DFT results

According to DFT (LDA), RbC8 [P6/mmm] has an average volume per atom of 12.8 Å³ per atom.
At the DFT-r2SCAN level, Bi3Cl3Cs4 [#8] shows an average volume per atom of 49.6 Å³ per atom.
According to MACE-MPA-0+D3(BJ) (machine-learned potential), Sn3SiO8 [Immm] has an average volume per atom of 11.2 Å³ per atom.
According to DFT-PBEsol, CoNi4Si5 [#65] has an average volume per atom of 10.9 Å³ per atom.
According to PBE+D3, NaSrP [P-62m] has an average volume per atom of 25.3 Å³ per atom.
According to DFT-r2SCAN, 3C-Ag has an average volume per atom of 17.3 Å³ per atom. In the lab, Ag (Fm-3m) shows a volume of 17.05 Å³/atom (293 K, diffraction).
At the PBE+D3(BJ) level, MoS4W [#6] shows an average volume per atom of 17.3 Å³ per atom.
According to DFT-PBEsol, CsCl-type RuTi has an average volume per atom of 14.1 Å³ per atom. In experiments on it, the volume is 14.47 Å³/atom (diffraction).
According to DFT-PBE, M'-YTaO4 [P2/c] has an average volume per atom of 12.5 Å³ per atom. When YTaO4 (P2/c) is measured, the volume is 12.22 Å³/atom (diffraction).
According to PBE+U, YNiSb [F-43m] has an average volume per atom of 21.0 Å³ per atom. In experiments on it, the volume is 20.96 Å³/atom (diffraction).
According to DFT-PBE, AgAuCd2Sb2 [P-4m2] has an average volume per atom of 24.9 Å³ per atom.
According to DFT-PBE, CGe3Si4 [#156] has an average volume per atom of 18.9 Å³ per atom.
At the DFT-PBE level, NaSi2N3 [Cmc21] shows an average volume per atom of 10.8 Å³ per atom. When it is measured, the volume is 10.59 Å³/atom (293 K, diffraction).
At the DFT-r2SCAN level, AgO4Re scheelite shows an average volume per atom of 13.9 Å³ per atom. Experimentally, it has a volume of 14.18 Å³/atom (297 K, diffraction).
At the revTPSS level, zincblende NSc shows an average volume per atom of 14.7 Å³ per atom. In experiments on NSc (Fm-3m), the volume is 10.94 Å³/atom (diffraction).
According to PET-OMAD-S (machine-learned potential), CGeSi9Sn [#8] has an average volume per atom of 19.3 Å³ per atom.
At the PW91 level, AgBr2K [#164] shows an average volume per atom of 30.5 Å³ per atom.
According to PET-OMat-S+D3(BJ) (machine-learned potential), InSbY3Al3N8 [Pm] has an average volume per atom of 13.9 Å³ per atom.
At the DFT-PBEsol level, Ga2AlIn3P4As2 [Cm] shows an average volume per atom of 23.5 Å³ per atom.
At the DFT-PBE level, Co2IrNiSi4 [#6] shows an average volume per atom of 12.6 Å³ per atom.
According to DFT-PBEsol, AlMoTi2 [#225] has an average volume per atom of 15.5 Å³ per atom.
At the SevenNet-l3i5 (machine-learned potential) level, BeMgO2 [#156] shows an average volume per atom of 9.6 Å³ per atom.
According to AM05, Pb3Se4Sn [#221] has an average volume per atom of 28.2 Å³ per atom.
According to DFT-PBE, O4SiZr [#119] has an average volume per atom of 11.7 Å³ per atom. As measured, O4SiZr (I41/amd) has a volume of 10.90 Å³/atom (diffraction).
According to SevenNet-l3i5 (machine-learned potential), CdHgS2 [#156] has an average volume per atom of 26.7 Å³ per atom.
According to DFT-r2SCAN, cubic SrF2 [Fm-3m] has an average volume per atom of 16.2 Å³ per atom. In the lab, it shows a volume of 16.26 Å³/atom (diffraction).
According to DFT-PBEsol, zincblende SeZn has an average volume per atom of 22.3 Å³ per atom. Measurements on it find a volume of 22.55 Å³/atom (diffraction).
At the PET-OMat-S (machine-learned potential) level, Al3Ga4InSb8 [#6] shows an average volume per atom of 30.9 Å³ per atom.
According to DFT-PBE, Cu2NiSn [#40] has an average volume per atom of 14.0 Å³ per atom. When Cu2NiSn (Fm-3m) is measured, the volume is 13.26 Å³/atom (diffraction).
According to DFT-PBE, SnTi3 [#221] has an average volume per atom of 18.1 Å³ per atom.
At the DFT (LDA) level, AsBiO8PSb [#6] shows an average volume per atom of 13.6 Å³ per atom.
At the DFT-PBE level, Cs4I12Pb3Sn [#87] shows an average volume per atom of 50.3 Å³ per atom.